Formula & Symmetry & Case & observed & Theory & Result \\
\hline
LaIr$_3$Si$_2$ (lanthanum iridium silicide) & P6/mmm, hexagonal & at 5 GPa & - & DFT (r2SCAN) & lattice constant a 5.586 Å; lattice constant c 3.645 Å; density 13.01 g/cm³; mean distance to the nearest neighbour 2.565 Å; shortest distance from Si to its first shell of neighbours 2.433 Å; longest distance from Si to its first shell of neighbours 2.433 Å \\
ordered Zn$_3$Ga$_{0.5}$Al$_{1.5}$O$_6$ & Cm, monoclinic & -1% isotropic strain within the (001) plane & - & DFT (r2SCAN) & lattice constant a 27.47 Å; lattice constant b 3.098 Å; lattice constant c 5.479 Å; density 5.244 g/cm³; mean distance to the nearest neighbour 1.920 Å; shortest distance from Al to its first shell of neighbours 1.764 Å \\
ordered Ge$_{0.5}$Si$_{0.5}$O$_2$ & I-4m2, tetragonal & - & - & DFT (PBEsol) & lattice constant a 3.604 Å; lattice constant c 8.852 Å; density 4.758 g/cm³; mean distance to the nearest neighbour 1.797 Å \\
Au$_2$I$_3$ (gold iodide) & R-3c, rhombohedral & at 8 GPa & - & DFT (PBE) & lattice constant a 6.944 Å; density 9.378 g/cm³; mean distance to the nearest neighbour 2.877 Å; mean distance from the Au site to its 7 nearest neighbours 2.895 Å \\
ordered HgS$_{0.5}$Te$_{0.5}$ & P4/nmm, tetragonal & at 3 GPa & - & DFT (PBEsol) & lattice constant a 4.054 Å; lattice constant c 11.27 Å; density 10.05 g/cm³; mean distance to the nearest neighbour 2.663 Å; shortest distance from Hg to another atom 2.520 Å \\
VCo$_2$NiSi$_2$ (vanadium cobalt nickel silicide) & P2$_1$/m, monoclinic & -0.5% axial strain in the [001] direction & - & DFT (PBEsol) & lattice constant a 5.546 Å; lattice constant b 3.547 Å; lattice constant c 6.838 Å; density 7.003 g/cm³; mean distance to the nearest neighbour 2.286 Å; shortest distance from Co to its first shell of neighbours 2.208 Å \\
MnP-type PtSi & - & +1% axial strain in the [100] direction & PtSi (Pnma): a = 5.61, b = 3.6, c = 5.95 Å (powder, X-ray diffraction, on the paper's own axes); unstrained PtSi (Pnma): density 12.4 g/cm³ (300 K) & DFT (PBE) & lattice constant a 5.717 Å; lattice constant b 3.608 Å; lattice constant c 5.986 Å; density 12.01 g/cm³; mean distance to the nearest neighbour 2.443 Å; shortest distance from Si to its first shell of neighbours 2.443 Å \\
NaCrN$_2$ (sodium chromium nitride) & I-42d, tetragonal & -0.8% isotropic strain within the (001) plane & - & DFT (PBE) & lattice constant a 5.078 Å; lattice constant c 8.336 Å; density 3.183 g/cm³; mean distance to the nearest neighbour 1.953 Å; shortest distance from Cr to its first shell of neighbours 1.776 Å; longest distance from Cr to its first shell of neighbours 1.776 Å \\
Pb2TiHfO6 & P4/mmm & - & - & DFT (r2SCAN) & lattice constant a 4.049 Å; lattice constant c 8.017 Å; density 9.310 g/cm³; mean distance to the nearest neighbour 2.145 Å \\
Ga2TeSe & P3m1 & - & - & r²SCAN+D3(BJ) & lattice constant a 3.920 Å; lattice constant c 32.91 Å; density 5.246 g/cm³; mean distance to the nearest neighbour 2.496 Å; shortest distance from Ga to its first shell of neighbours 2.416 Å; longest distance from Ga to its first shell of neighbours 2.624 Å \\
Sr$_2$NbInO$_6$ (strontium niobium indium oxide) & Fm-3m, cubic & - & - & DFT (PBE) & lattice constant a 8.250 Å; density 5.666 g/cm³; mean distance to the nearest neighbour 2.186 Å; shortest distance from O to its first shell of neighbours 1.983 Å; longest distance from O to its first shell of neighbours 2.142 Å \\
Ce$_2$GaSb$_4$As & I4mm, tetragonal & -3.6% isotropic strain within the (001) plane & - & DFT (r2SCAN) & lattice constant a 4.271 Å; lattice constant c 21.23 Å; density 7.820 g/cm³; mean distance to the nearest neighbour 3.025 Å; shortest distance from As to its first shell of neighbours 3.023 Å; longest distance from As to its first shell of neighbours 3.523 Å \\